{"formula": "CeCuSe2", "sg": "P21/c", "xc": "r²SCAN", "mean atomic volume [Å³/atom]": 23, "observed": "volume = 22.62 Å³/atom (diffraction)"}
{"formula": "La4AsO2", "sg": "Cmcm", "xc": "PET-OMat, harmonic, on a structure that the potential relaxed and DFT didn't", "lowest zone-center optical phonon frequency (MLIP, imaginary shown as negative) [1/cm]": 38, "highest Γ-point phonon frequency without LO-TO splitting (machine-learning potential) [1/cm]": 299, "lowest vibrational wavenumber among modes that double the unit cell (machine-learned force field, negative when imaginary) [1/cm]": 20, "most negative phonon frequency (MLIP, 0 if no imaginary modes) [1/cm]": 0, "maximum phonon frequency (machine-learning potential) [1/cm]": 310, "first moment of the normalised phonon DOS from a machine-learned potential [1/cm]": 147}
{"formula": "ZrNbFe4Sn2", "sg": "P4/mmm", "case": "(102) face", "xc": "r²SCAN+rVV10", "E_vac − E_F [eV]": 3.9}
{"formula": "CrGe3", "sg": "Pmma", "xc": "r²SCAN", "site magnetic moment (max.) [μB]": 3.29, "saturation magnetic polarisation J_s [T]": 0.00, "absolute DOS spin polarization at E_F [%]": 0.00}
{"formula": "cubic disilver oxide", "xc": "r²SCAN", "mass density [g cm⁻³]": 7.15, "crystal binding energy relative to isolated atoms [eV per atom]": 3.01, "observed": "density = 7.22 g/cm³ (cubic, 298 K), cohesive energy = 849.32 kJ/mol (enthalpy of atomisation at 298.15 K)"}
{"formula": "Au2GaSi2", "sg": "P-3m1", "xc": "r²SCAN", "formation enthalpy [eV per atom]": -0.1}
{"formula": "Lu2ZnO4", "sg": "Pmc21", "xc": "r²SCAN", "mean atomic volume [Å³/atom]": 13}
{"formula": "Sr2Cu3O5", "sg": "Cmmm", "xc": "r²SCAN+U", "site magnetic moment (max.) [μB]": 0.58, "saturation magnetic polarisation J_s [T]": 0.00, "ferromagnetic stabilization energy relative to the lowest competing magnetic order [meV per magnetic atom]": -148}
{"formula": "OsVO4", "sg": "I41md", "xc": "r²SCAN+U", "mean atomic volume [Å³/atom]": 10}
{"formula": "YFeRu", "sg": "Imma", "xc": "r²SCAN", "shear modulus μ [GPa]": 45, "elastic modulus [GPa]": 120}
{"formula": "distorted rutile molybdenum(IV) oxide", "case": "(010) face", "xc": "r²SCAN", "E_vac − E_F [eV]": 5.5, "observed": "MoO2 (P21/c): work function = 5.9 eV (photoemission spectroscopy)"}
{"formula": "CaFeAs2", "sg": "P21/m", "case": "double counting: fixed, kelvin: 600", "xc": "PBEsol+DMFT at 600 K with a fixed double counting, paramagnetic", "PM-state E_gap (DMFT) [eV]": 0.0, "mass enhancement m*/m from DFT+DMFT": 1.60, "electronic specific heat coefficient γ per formula unit from dynamical mean-field theory [mJ/(mol K²)]": 8.3, "maximum single-axis long-lived local moment of the paramagnetic phase from DMFT [μB]": 0.60, "largest DMFT instantaneous on-site magnetic moment (z component) [μB]": 1.87}
{"formula": "dirhodium phosphide", "sg": "Fm-3m", "xc": "GGA-PBEsol", "mass density [g cm⁻³]": 9.54, "E_hull (compound itself excluded from the hull) [meV atom⁻¹]": -186, "Fermi-level density of states [per eV per atom]": 0.31, "observed": "density = 9.13 g/cm³ (cubic)"}
{"formula": "CsCuGeS4", "sg": "P42/mnm", "xc": "HSE", "calculated VBM–CBM gap [eV]": 1.9}
{"formula": "LiBeP", "sg": "P4/nmm", "xc": "r²SCAN", "mean atomic volume [Å³/atom]": 13, "observed": "volume = 13.15 Å³/atom (diffraction)"}
{"formula": "Mg2Sc2Te5", "sg": "Cm", "xc": "r²SCAN+rVV10", "mean atomic volume [Å³/atom]": 29}